{"formula": "Ca3SSe2", "sg": "P-6m2", "xc": "revPBE+D3(BJ)", "calculated Eg (direct) [eV]": 3.071}
{"formula": "SSe5Sn3", "sg": "P31m, No. 157", "case": "ultrathin sheet, 1 monolayer", "xc": "PBE0@PBE", "calculated Eg (direct) [eV]": 2.680, "measured": "bulk SSe5Sn3 (alloy, P-3m1): optical gap 1.41 eV (300 K, piezoreflectance)"}